First-principles data

As measured, SrS (Fm-3m) has a volume of 27.14 Å³/atom (diffraction). MS2 gives rock-salt strontium sulfide in Fm-3m a volume of 27.4 Å³ per atom.

vdW-DF-cx predicts that rhombohedral BeSiAs2 in R3m has a volume of 19.2 Å³ per atom.

PET-OMAD-S (machine-learned potential) predicts that monoclinic Sr2Hf2Pb2As in Cc has a volume of 27.5 Å³ per atom.

DFT-r2SCAN predicts that GeSiO4 in P2/c has a volume of 8.4 Å³ per atom.

Experimentally, Li3As (P63/mmc) has a volume of 16.27 Å³/atom (diffraction). PET-OMat-S (machine-learned potential) gives cubic lithium arsenide in Fm-3m a volume of 14.3 Å³ per atom.

In the lab, CsCdBr3 (Pm-3m) shows a volume of 30.28 Å³/atom (diffraction). DFT-PBEsol gives cubic perovskite cesium cadmium bromide in Pm-3m a volume of 33.0 Å³ per atom.

In experiments on CsPbBr3 (Pm-3m), the volume is 40.45 Å³/atom (diffraction). DFT-PBE gives cubic cesium lead bromide in Pm-3m a volume of 43.2 Å³ per atom.

DFT-r2SCAN predicts that Nb6AlIr in Pm-3 has a volume of 17.2 Å³ per atom.

DFT-PBEsol gives orthorhombic FeCoNi2 in Pmmm a volume of 10.6 Å³ per atom.

DFT-PBE predicts that monoclinic Li2GeSe3 in Cc has a volume of 24.4 Å³ per atom.

DFT-r2SCAN predicts that C14 ScOs2 has a volume of 16.5 Å³ per atom.

PET-MAD-S 1.6 (machine-learned potential) predicts that monoclinic ordered K0.5Rb0.5YCdAs2 in Cm has a volume of 27.2 Å³ per atom.

revPBE predicts that cubic ordered Ba0.5Sr0.5TiO3 in Fm-3m has a volume of 12.9 Å³ per atom.

In experiments on CuAsS (Pnma), the volume is 19.37 Å³/atom (diffraction). SevenNet-l3i5 (machine-learned potential) gives lautite (CuAsS) in Pnma a volume of 19.9 Å³ per atom.

MACE-MPA-0+D3(BJ) (machine-learned potential) gives monoclinic PbMnCl2I2 in P2/m a volume of 32.3 Å³ per atom.

revPBE predicts that Pb2TiSnO6 in Fm-3m has a volume of 13.6 Å³ per atom.

DFT-PBE gives Pd4SiGe3 in R3 a volume of 15.8 Å³ per atom.

PBE+D3(BJ) gives 1T-HfS2 in P-3m1 a volume of 21.6 Å³ per atom.

Experimentally, TiSi2 (Fddd) has a volume of 14.14 Å³/atom (diffraction). DFT-PBEsol gives C54 TiSi2 in Fddd a volume of 13.8 Å³ per atom.

DFT (LDA) gives orthorhombic ZnCd2S3 in Cmc21 a volume of 22.3 Å³ per atom.

DFT-PBE predicts that monoclinic HfSnO4 in C2/m has a volume of 14.3 Å³ per atom.

rev-vdW-DF2 predicts that orthorhombic ordered Sn0.5Ge0.5Se in Pmc21 has a volume of 25.4 Å³ per atom.

DFT-PBEsol predicts that trigonal ordered GaP0.5Sb0.5 in P3m1 has a volume of 24.1 Å³ per atom.

DFT-PBE gives rhombohedral Ca3SiGe5 in R3 a volume of 23.4 Å³ per atom.

DFT (LDA) predicts that In2GaAl3N6 in P31m has a volume of 12.0 Å³ per atom.

PBE+D3(BJ) predicts that monoclinic BiSb3Se2Te4 in Cm has a volume of 30.2 Å³ per atom.

DFT-PBEsol predicts that CsLuS2 in R-3m has a volume of 26.7 Å³ per atom.

MS2 predicts that cubic ordered Al0.75In0.25Sb in P-43m has a volume of 30.6 Å³ per atom.

DFT-PBEsol gives layered LiMoO2 in R-3m a volume of 8.8 Å³ per atom.

MACE-MPA-0 (machine-learned potential) predicts that orthorhombic PtPdGe2 in Pmn21 has a volume of 16.6 Å³ per atom.

PET-OMat-S (machine-learned potential) predicts that monoclinic PtPd3Si3Ge in Cc has a volume of 15.5 Å³ per atom.

SevenNet-0 (machine-learned potential) predicts that orthorhombic perovskite yttrium scandate has a volume of 12.6 Å³ per atom.